Computed values

Compound; Space group; Case; lab value; Theory; Remark; Result
B2 MnPd; -; biaxial ε_∥ = +2.4%, (001) plane; -; r²SCAN; "not the ground state; doubtful"; "mean Fermi velocity 6.868 10⁵ m/s; energy relative to the unstrained cell -7.170 meV/atom"
La2Zr2O5Te2; I4/mmm; at 3 GPa; -; CAM-B3LYP; -; calculated smallest direct gap 4.269 eV
Al1 Y2 Zn1; #123; -; -; WC; doubtful: it includes the strain energy of another functional's geometry; energy relative to the Fm-3m structure -5.04 meV/atom
Al1 Ca1 Ge2 Sn1; #8; -; -; r²SCAN; doubtful: the cell and its end members may not have kept one structure; energy of mixing from CaAl2Ge2 and CaSn2Ge2 in the P-3m1 structure 77.11 meV/atom
Ru4GeSi; P4/mmm; -; -; PBEsol+DMFT; -; "largest lasting moment of a d shell in the paramagnet 0.223 μB; largest instantaneous moment of a d shell 1.534 μB; mass enhancement of the quasiparticles 1.305"
CoPbF6; R-3; -; -; PET-OMat-S (machine-learned potential); -; lowest optical phonon at the zone centre (negative if imaginary) 93.85 cm⁻¹
half-Heusler HfPtGe; -; 10 GPa; -; ωB97X; -; calculated smallest direct gap 6.918 eV
HfO2; P42/nmc; +5.4% shear strain between [001] and [110]; unstrained HfO2 (monoclinic, P21/c): highest zone-centre phonon = 774 cm⁻¹ (highest Raman-active mode, Raman spectroscopy); PBEsol; without LO-TO splitting; highest zone-center phonon frequency 668 cm-1
ordered Hf0.25Ti0.25Zr0.5S1.5Se0.5; #8; -; -; r²SCAN+D3(BJ); -; volume 22.5 Å³/atom
Mg1 Sr1 Zn1; #129; -; -; rev-vdW-DF2; -; density of states within about 0.2 eV of the Fermi level 0.691 states/eV per atom
ordered Cs2Mo0.5W0.5O2S2; #5; -; -; PBEsol; -; "shear modulus (Hill average) 5.63 GPa; Young's modulus (Hill average) 14.82 GPa; highest zone-centre vibration of the computed cell 884.8 cm⁻¹; energy of mixing from Cs2MoO2S2 and Cs2WO2S2 in the C2/c structure 0.034 meV/atom; Poisson's ratio (Hill average) 0.316; longitudinal speed of sound in a polycrystal 2.230 km/s"
TiTaWAl; Pmmm; -; -; r²SCAN+SOC; -; formation energy -0.14 eV/atom
Nb1 Ta2 W2; #12; -; -; HSE03+SOC; -; calculated band gap 0.00 eV
ordered GaAs0.25P0.25Sb0.5; #82; [100] axis strained uniaxially by +0.5%; -; HSE06; -; "calculated smallest direct gap 1.212 eV; energy relative to the unstrained cell 0.155 meV/atom; uniaxial stress, positive in tension 0.400 GPa"
BaRh3Sn2; P6/mmm; -; -; SevenNet-0 (machine-learned potential); -; volume 21.5 Å³/atom
beta-gallium(II) sulfide; #194; [0001] axis strained uniaxially by -0.75%; unstrained GaS (P63/mmc): volume = 21.57 Å³/atom (diffraction); LDA; -; volume 20.5 Å³/atom
Mo3 Ti5; #25; -; -; r²SCAN; -; density of states within about 0.2 eV of the Fermi level 1.390 states/eV per atom
Ni2 W1; #71; -; -; r²SCAN+rVV10; -; "density of states within about 0.2 eV of the Fermi level 0.557 states/eV per atom; mean Fermi velocity 4.426 10⁵ m/s"
Ga1 Mn1 Ni2; #225; -; density = 8.09 g/cm³ (L21, powder, X-ray density from cell 5.835 A, X-ray diffraction), a = 5.832 Å (L2_1, 298 K, X-ray diffraction); r²SCAN; -; "density 8.378 g/cm³; mean distance to the nearest neighbour 2.498 Å; lattice constant a 5.768 Å; mean distance from the Mn site to its 8 nearest neighbours 2.498 Å"
N1 Zn1; #216; -; -; RPA@r²SCAN; -; formation energy 0.72 eV/atom
Sc2B3N5; Imm2; -; -; r²SCAN; -; formation energy -1.17 eV/atom
Ag1 Al1 In1 La1; #216; -; -; BEEF-vdW; -; formation energy -0.24 eV/atom
ZrHfGa6; P4/mmm; -; -; r²SCAN; -; "density 8.423 g/cm³; mean distance to the nearest neighbour 2.860 Å; lattice constant a 4.045 Å; lattice constant c 8.290 Å; mean distance from the Zr site to its 12 nearest neighbours 2.892 Å"
NaSr2AcTe2Se2; P2/m; -; -; LDA; -; energy of mixing from NaSr2AcTe4 and NaSr2AcSe4 in the P2/m structure 8.262 meV/atom
Al1 La2 N1 Sr1; #123; -; -; r²SCAN; -; volume 27.2 Å³/atom
As2 O2 Se1 Sr2 Te2; #12; -; -; MACE-MPA-0 (machine-learned potential); -; elastic Debye temperature 194.2 K
molybdenum dinitride; #194; [1-100] axis strained uniaxially by +1.6%; -; PBEsol on HSE06 bands + spin-orbit coupling; -; "hole mobility at 300 K (mean over directions) 5869 cm²/(V s); hole mobility at 300 K (along the stress) 5679 cm²/(V s); hole mobility at 300 K (across the stress, on average) 5964 cm²/(V s)"
ordered HgGe0.5Si0.5As2; #121; -; -; PET-MAD-S 1.6 (machine-learned potential); -; formation energy 0.03 eV/atom
Mg1 Rh1 Zn1; #38; biaxial ε_∥ = +3%, (100) plane; -; HSE06; -; "density of states within about 0.2 eV of the Fermi level 0.213 states/eV per atom; energy relative to the unstrained cell 17.37 meV/atom; mean in-plane stress, positive in tension 5.694 GPa"
ordered Cu2Sn0.5Ge0.5S3; #8; -; -; HSE06; -; calculated band gap 0.72 eV
Fe5 Ga1; #65; -; -; MS-PBEl; -; calculated band gap 0.00 eV
As2 Cr3 O2 Sr2; #119; biaxial ε_∥ = -1%, (001) plane; -; HSE06; -; volume 17.1 Å³/atom